First-principles data

* AgCuF6 (space group P312): PET-MAD-S 1.6 (machine-learned potential) atomic volume 12 Å3/atom
* PoBiBr (space group P3m1), +3% uniaxial strain along [11-20]: r²SCAN+rVV10 atomic volume 36 Å3/atom
* AlCaIrO6 (space group P-31c): r2SCAN atomic volume 12 Å3/atom
* WCo3Si5 (space group I-4m2): GFN1-xTB (tight binding) atomic volume 14 Å3/atom
* C5H8F4N2O (space group C2/c), P = 1.5 GPa: r²SCAN+D3(BJ) atomic volume 8 Å3/atom; vs experimental value: C5H8F4N2O (C2/c) at ambient pressure: volume = 9.04 Å³/atom (93 K, diffraction)
* BiTeF (space group P63mc): r²SCAN+D3(BJ) atomic volume 27 Å3/atom
* Cd4MnRh2 (space group P4/mmm): HSE06 atomic volume 19 Å3/atom
* O4SeSr5 (space group C2/m): r2SCAN atomic volume 20 Å3/atom
* Au2Pd6W (space group C2/m): HSE06 atomic volume 15 Å3/atom
* MgSnBi2 (space group I-42d), at 6 GPa: r2SCAN atomic volume 33 Å3/atom
* Ru3Ta8Zn (space group P4/mmm), P = 12 GPa: r2SCAN atomic volume 16 Å3/atom
* Al8Ti (space group I4/mmm): PET-OMat-S (machine-learned potential) atomic volume 16 Å3/atom
* Ge5Si7 (space group Cm): PET-OMAD-S (machine-learned potential) atomic volume 16 Å3/atom
* NbS2 (space group R-3m), -1% [11-20] uniaxial strain: rev-vdW-DF2 atomic volume 20 Å3/atom
* CH3N3O2S (space group P-1): rVV10 atomic volume 11 Å3/atom; vs experimental value: volume = 11.45 Å³/atom (120 K, diffraction)
* Ba2AlBiO6 (space group Fm-3m): PBEsol atomic volume 13 Å3/atom
* PbSe2Ta (space group P63/mmc): r²SCAN+SOC atomic volume 25 Å3/atom; vs experimental value: PbSe2Ta (P-6m2): volume = 23.96 Å³/atom (diffraction)
* CoCu7 (space group P-6m2): PBEsol atomic volume 12 Å3/atom
* Ba2RuS6Sr (space group R-3): MACE-MPA-0 (machine-learned potential) atomic volume 26 Å3/atom
* CoFe5 (space group Amm2), +0.8% [100] uniaxial strain: MEAM (force field) atomic volume 12 Å3/atom
* Se7Y5 (space group C2/m): r2SCAN atomic volume 26 Å3/atom
* Hf3Zr3FeBi2 (space group P-62m): SevenNet-l3i5 (machine-learned potential) atomic volume 22 Å3/atom
* Al2AsIn4P3Sb2 (space group R3): PBEsol atomic volume 27 Å3/atom
* Mo6RhPd (space group Pm-3): optB88-vdW atomic volume 16 Å3/atom